DFT results

- Sr2AlNbO6 [P4/mmm], P4/mmm order with 67% unlike pairs: DFT (r2SCAN) V/N 11.9 Å³ per atom
- Mg8SeTe7 [#25], +4.5% uniaxial strain along [010]: hybrid DFT (HSE06) V/N 33.1 Å³ per atom
- AlCo2Cu4 intermetallic [#1]: EAM (force field) V/N 12.2 Å³ per atom
- ZrB12 [Fm-3m]: PET-OMat-S (machine-learned potential) V/N 7.8 Å³ per atom [observed: volume 7.81 Å³/atom (140 K, diffraction)]